Computed values

MnPtNi$_{2}$ [R-3m, #166] by PET-OMat-S (machine-learned potential) (remark: not the ground state) → elastic stiffness constant C$_{44}$ 60.28 GPa, ν (Hill average) 0.303, longitudinal acoustic velocity (polycrystalline average) 4.572 km/s, transverse wave speed c$_{T}$ in a polycrystalline solid 2.429 km/s, elastic-constant Debye temperature T$_{D}$ 345.0 K
Ga$_{4}$NP$_{2}$Sb [P-4m2, #115] by PET-OMAD-S (machine-learned potential) → elastic stiffness constant C$_{44}$ 49.77 GPa, ν (Hill average) 0.301, empirically estimated Vickers hardness 5.883 GPa, longitudinal acoustic velocity (polycrystalline average) 5.159 km/s, transverse wave speed c$_{T}$ in a polycrystalline solid 2.754 km/s, elastic-constant Debye temperature T$_{D}$ 341.7 K
TiPtSi2 [P4/mmm], on the lattice of TiNiSi2 by MACE-MPA-0 (machine-learned potential) → elastic stiffness constant C$_{44}$ 91.14 GPa, ν (Hill average) 0.406, longitudinal acoustic velocity (polycrystalline average) 6.953 km/s, transverse wave speed c$_{T}$ in a polycrystalline solid 2.762 km/s, elastic-constant Debye temperature T$_{D}$ 401.1 K
Y$_{2}$ZnP$_{2}$Br$_{2}$ [R3m, #160] by PET-OMat-S (machine-learned potential) → elastic stiffness constant C$_{44}$ 10.17 GPa, ν (Hill average) 0.352, longitudinal acoustic velocity (polycrystalline average) 3.552 km/s, transverse wave speed c$_{T}$ in a polycrystalline solid 1.697 km/s, elastic-constant Debye temperature T$_{D}$ 186.9 K
Co2CuAl2 [R-3m] by EAM (force field) → elastic stiffness constant C$_{44}$ 38.38 GPa, ν (Hill average) 0.318, longitudinal acoustic velocity (polycrystalline average) 4.847 km/s, transverse wave speed c$_{T}$ in a polycrystalline solid 2.503 km/s, elastic-constant Debye temperature T$_{D}$ 352.6 K
BeMgO$_{2}$ [P3m1, #156] by SevenNet-0 (machine-learned potential) → elastic stiffness constant C$_{44}$ 40.10 GPa
BaSrIn$_{4}$Sb$_{4}$ [P-3m1, #164] by PET-OMat-S (machine-learned potential) → elastic stiffness constant C$_{44}$ 18.91 GPa
Ag [Fm-3m] by PBE → elastic stiffness constant C$_{44}$ 41.55 GPa [lab value: C44 = 45.4 GPa (cubic, 298 K)]
HfNbCN [P3m1, #156] by PET-OMat-S (machine-learned potential) → elastic stiffness constant C$_{44}$ 65.52 GPa, ν (Hill average) 0.300, longitudinal acoustic velocity (polycrystalline average) 6.197 km/s, transverse wave speed c$_{T}$ in a polycrystalline solid 3.314 km/s, elastic-constant Debye temperature T$_{D}$ 482.0 K
CSi7 [P-4m2] by PBEsol (remark: doubtful) → elastic stiffness constant C$_{44}$ 80.46 GPa, ν (Hill average) 0.247, empirically estimated Vickers hardness 9.745 GPa, longitudinal acoustic velocity (polycrystalline average) 8.793 km/s, transverse wave speed c$_{T}$ in a polycrystalline solid 5.094 km/s, elastic-constant Debye temperature T$_{D}$ 649.4 K
ZrSSe [P3m1] by PET-OMat-S+D3(BJ) (machine-learned potential) → elastic stiffness constant C$_{44}$ 15.30 GPa
lithium selenogallate (LiGaSe$_{2}$) [I-42d, #122] by PET-OMat-S (machine-learned potential) → elastic stiffness constant C$_{44}$ 26.74 GPa, ν (Hill average) 0.278, longitudinal acoustic velocity (polycrystalline average) 3.855 km/s, transverse wave speed c$_{T}$ in a polycrystalline solid 2.138 km/s, elastic-constant Debye temperature T$_{D}$ 245.7 K
Fe$_{2}$GaSi [P-6m2, #187] by MACE-MPA-0 (machine-learned potential) → elastic stiffness constant C$_{44}$ 69.52 GPa, ν (Hill average) 0.268, longitudinal acoustic velocity (polycrystalline average) 6.192 km/s, transverse wave speed c$_{T}$ in a polycrystalline solid 3.486 km/s, elastic-constant Debye temperature T$_{D}$ 478.9 K
Cd2STe [P-4m2] by Stillinger-Weber (force field) → elastic stiffness constant C$_{44}$ 32.55 GPa, ν (Hill average) 0.272, longitudinal acoustic velocity (polycrystalline average) 3.917 km/s, transverse wave speed c$_{T}$ in a polycrystalline solid 2.194 km/s, elastic-constant Debye temperature T$_{D}$ 236.2 K
Ni3SnBi [P-6m2] by MACE-MPA-0 (machine-learned potential) → elastic stiffness constant C$_{44}$ 37.85 GPa, ν (Hill average) 0.323, longitudinal acoustic velocity (polycrystalline average) 4.051 km/s, transverse wave speed c$_{T}$ in a polycrystalline solid 2.069 km/s, elastic-constant Debye temperature T$_{D}$ 269.4 K
NiPd [P6$_{3}$/mmc, #194] by EAM (force field) → elastic stiffness constant C$_{44}$ 34.61 GPa, ν (Hill average) 0.365, longitudinal acoustic velocity (polycrystalline average) 4.425 km/s, transverse wave speed c$_{T}$ in a polycrystalline solid 2.037 km/s, elastic-constant Debye temperature T$_{D}$ 289.1 K
In2PSb [P-4m2] by MACE-MPA-0+D3(BJ) (machine-learned potential) → elastic stiffness constant C$_{44}$ 26.93 GPa, ν (Hill average) 0.346, empirically estimated Vickers hardness 2.787 GPa, longitudinal acoustic velocity (polycrystalline average) 3.852 km/s, transverse wave speed c$_{T}$ in a polycrystalline solid 1.871 km/s, elastic-constant Debye temperature T$_{D}$ 201.2 K
YBaCuRuO$_{5}$ [P4mm, #99] by MACE-MPA-0 (machine-learned potential) → elastic stiffness constant C$_{44}$ 28.77 GPa
Mn$_{2}$CoPdSb$_{2}$ [R3m, #160] by PET-OMat-S (machine-learned potential) → elastic stiffness constant C$_{44}$ 41.34 GPa
wurtzite beryllium selenide by MACE-MPA-0 (machine-learned potential) → elastic stiffness constant C$_{44}$ 39.12 GPa
Cs$_{2}$AuYI$_{6}$ [P4/mmm, #123] by MACE-MPA-0 (machine-learned potential) → elastic stiffness constant C$_{44}$ 4.00 GPa, ν (Hill average) 0.255, longitudinal acoustic velocity (polycrystalline average) 2.119 km/s, transverse wave speed c$_{T}$ in a polycrystalline solid 1.214 km/s, elastic-constant Debye temperature T$_{D}$ 110.9 K
Cd$_{2}$AsCl [P3m1, #156] by PBE+D3(BJ) → elastic stiffness constant C$_{44}$ 5.12 GPa, ν (Hill average) 0.402, longitudinal acoustic velocity (polycrystalline average) 2.886 km/s, transverse wave speed c$_{T}$ in a polycrystalline solid 1.167 km/s, elastic-constant Debye temperature T$_{D}$ 127.4 K
MgS$_{3}$ [P-42$_{1}$m, #113] by PBEsol → elastic stiffness constant C$_{44}$ -1.94 GPa
L12 Ni3Ge [Pm-3m] by r2SCAN+rVV10 → elastic stiffness constant C$_{44}$ 124.2 GPa, ν (Hill average) 0.303, longitudinal acoustic velocity (polycrystalline average) 6.149 km/s, transverse wave speed c$_{T}$ in a polycrystalline solid 3.272 km/s, elastic-constant Debye temperature T$_{D}$ 490.2 K [lab value: C44 = 103 GPa (single crystal)]
NbMoCN [P3m1] by PET-MAD-S 1.6 (machine-learned potential) → elastic stiffness constant C$_{44}$ 143.1 GPa, ν (Hill average) 0.261, longitudinal acoustic velocity (polycrystalline average) 7.437 km/s, transverse wave speed c$_{T}$ in a polycrystalline solid 4.229 km/s, elastic-constant Debye temperature T$_{D}$ 639.4 K
Mg$_{3}$InGaO$_{6}$ [R3m, #160] by SevenNet-l3i5 (machine-learned potential) → elastic stiffness constant C$_{44}$ 50.31 GPa, ν (Hill average) 0.323, longitudinal acoustic velocity (polycrystalline average) 6.685 km/s, transverse wave speed c$_{T}$ in a polycrystalline solid 3.416 km/s, elastic-constant Debye temperature T$_{D}$ 495.2 K
Zn$_{5}$SSe$_{2}$Te$_{2}$ [R3m, #160] by Stillinger-Weber (force field) → elastic stiffness constant C$_{44}$ 29.04 GPa
Hg2SSe [P3m1] by PBE (remark: doubtful) → elastic stiffness constant C$_{44}$ 11.96 GPa, ν (Hill average) 0.362, longitudinal acoustic velocity (polycrystalline average) 2.947 km/s, transverse wave speed c$_{T}$ in a polycrystalline solid 1.368 km/s, elastic-constant Debye temperature T$_{D}$ 149.5 K
TiSi$_{3}$C$_{4}$ [P3m1, #156] by PET-OMAD-S (machine-learned potential) → elastic stiffness constant C$_{44}$ 70.11 GPa, ν (Hill average) 0.262, longitudinal acoustic velocity (polycrystalline average) 10.02 km/s, transverse wave speed c$_{T}$ in a polycrystalline solid 5.689 km/s, elastic-constant Debye temperature T$_{D}$ 847.1 K
tetragonal Sr2ZrIrO6 (strontium zirconium iridium oxide) [P4/mmm, No. 123] by SevenNet-0 (machine-learned potential) → elastic stiffness constant C$_{44}$ 45.58 GPa
In2TeSe [R3m] by PBE+D3(BJ) → elastic stiffness constant C$_{44}$ 11.22 GPa
WMoSi$_{2}$C$_{4}$ [P3m1, #156] by PET-OMAD-S (machine-learned potential) → elastic stiffness constant C$_{44}$ 55.05 GPa